With GFN1-xTB (tight binding), we obtain for 4H-Ge (P6_3/mmc) ((0001) plane strained biaxially by +1.5%) a volume of 24.9 Å³/atom. Experimentally, unstrained Ge (Fd-3m) has a volume of 22.63 Å³/atom (diffraction).
Calculations on C (Fd-3m) ((111) plane strained biaxially by +1.5%) with GGA-PBEsol yield a volume of 5.8 Å³/atom. Measurements on unstrained C (Fd-3m) find a volume of 5.67 Å³/atom (diffraction).
With r²SCAN, we obtain for ordered MgSe0.4Te0.6 (R3m) a volume of 30.6 Å³/atom.
Calculations on La2 Mg17 (P6_3/mmc) with GGA-PBE yield a volume of 24.8 Å³/atom. Experiment gives it a volume of 25.05 Å³/atom (diffraction).